{"formula": "La2SF4", "sg": "R-3m, #166", "xc": "DD-r2SCANH with spin-orbit coupling", "minimum direct energy gap less the fundamental gap with the dielectric-dependent hybrid DD-r²SCANH [eV]": 0.00}
{"formula": "Co3ScB2", "sg": "P6/mmm, #191", "xc": "r2SCAN meta-GGA", "mass per unit volume [g/cm³]": 6.68, "energy above the convex hull of competing phases [meV/atom]": 6, "cohesive energy per atom [eV per atom]": 5.54, "density of states at the Fermi level [per eV per atom]": 0.34}
{"formula": "ZnBe4Pd", "sg": "F-43m, #216", "xc": "r2SCAN meta-GGA", "ρ(300 K) [uOhm cm]": 11}
{"formula": "VInSe2", "sg": "P-6m2, #187", "xc": "r2SCAN+rVV10", "mass per unit volume [g/cm³]": 6.12, "cohesive energy per atom [eV per atom]": 3.94, "density of states at the Fermi level [per eV per atom]": 0.505}
{"formula": "oxyapatite (Ca10O25P6)", "xc": "r2SCAN, of the electrons alone, at long wavelengths", "refractive index": 1.674, "birefringence magnitude": 0.004, "expt.": "Ca10O25P6 (voelckerite (apatite group)): refractive index = 1.633 (at 589 nm)"}
{"formula": "Li8PbO6", "sg": "R-3", "xc": "r2SCAN meta-GGA", "electron effective mass for density of states calculations [m₀]": 0.75, "lightest principal electron mass [m₀]": 0.69, "largest principal value of the conduction-band effective mass tensor [m₀]": 0.83, "energy of the next band above the CBM at the same k-point, relative to the CBM [eV]": 4.85, "DOS effective mass m_d* for holes [m₀]": 10.06, "hole effective mass in the lightest direction [m₀]": 1.99}
{"formula": "Li2MgSi", "sg": "P-6m2", "xc": "r2SCAN meta-GGA", "net magnetization [μB per atom]": 0.0}
{"formula": "Ce2ON2", "sg": "P-3m1, #164", "xc": "r2SCAN meta-GGA", "E_form [eV per atom]": -2.2}
{"formula": "lanthanum tungsten nitride", "sg": "R3m, #160", "xc": "r2SCAN meta-GGA", "mass per unit volume [g/cm³]": 9.29, "energy above the convex hull of competing phases [meV/atom]": 17, "cohesive energy per atom [eV per atom]": 6.46}
{"formula": "double perovskite NbScBa2O6", "xc": "G₀W₀@r2SCAN", "smallest direct quasiparticle gap from G0W0 on top of r2SCAN [eV]": 4.61, "r2SCAN-based G0W0 direct–fundamental gap difference [eV]": 0.00}
{"formula": "Ca3Al2Si4", "sg": "P-3m1", "xc": "isotropic Eliashberg theory in PBEsol", "isotropic Migdal–Eliashberg critical temperature [K]": 2.6}
{"formula": "indium(II) sulfide", "sg": "I4/mmm, #139", "xc": "r2SCAN+rVV10", "average volume per atom [A^3/atom]": 22, "expt.": "InS (Pnnm): volume = 23.29 Å³/atom (diffraction)"}
{"formula": "rhombohedral BiI3", "sg": "R-3", "xc": "r2SCAN meta-GGA", "r2SCAN electronic dielectric constant": 5.81, "expt.": "electronic permittivity = 6.4 (along c)"}
{"formula": "Na4WMo3O14", "sg": "C2/c", "xc": "r2SCAN+rVV10", "mass per unit volume [g/cm³]": 4.26, "energy above the convex hull of competing phases [meV/atom]": -3, "cohesive energy per atom [eV per atom]": 5.48}
{"formula": "SnK2P2", "sg": "Ibam, #72", "xc": "optB88-vdW", "average volume per atom [A^3/atom]": 31}
{"formula": "barium tellurite", "sg": "P21/m, #11", "xc": "HSE06 hybrid DFT", "calculated direct band gap [eV]": 3.88, "calculated fundamental gap including spin–orbit effects [eV]": 3.84, "expt.": "smallest direct gap = 3.8 eV (powder, diffuse reflectance), optical gap = 3.8 eV (from a Tauc plot for direct transitions, at an unstated temperature, by diffuse reflectance, on a powder)"}
{"formula": "strontium nitride iodide", "sg": "R-3m, #166", "xc": "DD-r2SCANH with spin-orbit coupling", "calculated energy gap [eV]": 3.5}
{"formula": "CdPtMg2", "sg": "Fm-3m, #225", "case": "wavelength: 633, thickness: 10", "xc": "PBE, for the best-conducting or the mean polarisation", "lowest plasmon energy for the most conductive or the average polarisation [eV]": 12.33}
{"formula": "ScSiB3O8", "sg": "Pna21", "xc": "r2SCAN meta-GGA", "mass per unit volume [g/cm³]": 3.35, "cohesive energy per atom [eV per atom]": 6.74}
{"formula": "Sn2Na3Cl7", "sg": "P1, #1", "xc": "r2SCAN, of the electrons alone, at long wavelengths", "birefringence magnitude": 0.161, "refractive index": 1.776}
{"formula": "NbTiS2", "sg": "P-6m2, #187", "xc": "r2SCAN meta-GGA", "E_form [eV per atom]": -1.4}
{"formula": "BaHfN2", "sg": "P4/nmm", "xc": "r2SCAN meta-GGA", "mass per unit volume [g/cm³]": 7.97, "energy above the convex hull of competing phases [meV/atom]": -115, "cohesive energy per atom [eV per atom]": 6.07}
{"formula": "RbTl3Te2O6", "sg": "P63/m, #176", "xc": "G0W0 with spin-orbit coupling", "calculated energy gap [eV]": 3.6}
{"formula": "Re2Pt4Si", "sg": "P4/mmm", "xc": "time-dependent LDA", "main peak position of the TDDFT energy-loss function [eV]": 29.1}